compound & symmetry & case & theory & volume per atom [Å^3/atom] & experiment \\
\hline
tetragonal NbTiSr$_{2}$O$_{6}$ & No. 123 & - & DFT (r2SCAN) & 13 & - \\
trigonal Mg$_{2}$CaSb$_{2}$ & No. 164 & - & PW91 & 29 & volume = 28.51 Å³/atom (diffraction) \\
Sn4Ge3Si3 & Imm2 & - & MACE-MPA-0 (machine-learned potential) & 27 & - \\
Pb2Si4CGe5 & P3m1 & at 1.5 GPa & DFT (LDA) & 20 & - \\